DFT results

Compound  Method  Volume [Å³/atom]  measured
K2NiF4-type SRO214  DFT (PBEsol)  13.3  volume = 13.63 Å³/atom (295 K, diffraction)